DFT results

According to r2SCAN+D4, MgZnSe2 [P3m1] has a calculated band gap E_g of 2.24 eV.
At the LDA level, the (010) surface plane of monoclinic SnGe₂Se₃ [Cm, No. 8] (thickness t = 6.0 Å) shows a calculated band gap E_g of 0.58 eV.
According to HSE06, the (110) surface of chalcopyrite ZnGeP2 [I-42d] (9.7 Å film) has a calculated band gap E_g of 1.41 eV. In the lab, bulk ZnGeP2 (I-42d) shows a band gap of 2.2 eV.
According to r2SCAN+D3(BJ), rhombohedral ordered Ga₀.₂₅Al₀.₇₅Sb [R3m, No. 160] has a calculated band gap E_g of 0.95 eV.
At the PBE level, monoclinic NbHfSe₂Te₂ [P2/m, No. 10] shows a calculated band gap E_g of 0.00 eV.
According to PBE, trigonal Sn₂CSi₉ [P3, No. 143] (remark: doubtful: the gap is so narrow that the bands may be crossed or inverted) has a calculated band gap E_g of 0.08 eV.
At the PBE level, the (10-10) surface of NiZnSn2 [P-3m1] (7.2 Å film) shows a calculated band gap E_g of 0.00 eV.
According to r²SCAN, cubic ordered Zn₀.₇₅Cd₀.₂₅O [P4̄3m, No. 215] has a calculated band gap E_g of 0.74 eV. As measured, Zn0.75Cd0.25O (alloy, P63mc) has a band gap of 2.46 eV (film, near-band-edge luminescence).
At the PBE+D3(BJ) level, the (112̄0) surface plane of rhombohedral ordered Hg₀.₅Zn₀.₅S [R3m, No. 160] (thickness t = 6.0 Å) shows a calculated band gap E_g of 1.52 eV.
According to HSE06@PBE, tetragonal CsSrICl₂ [P4mm, No. 99] has a calculated band gap E_g of 5.36 eV.
According to rev-vdW-DF2, the (110) surface plane of orthorhombic BiNbTe₄ [Imma, No. 74] (thickness t = 11.4 Å) has a calculated band gap E_g of 0.00 eV.
According to r²SCAN, the (11-20) surface of LuAuGe [P63mc] (4.3 Å film) has a calculated band gap E_g of 0.00 eV.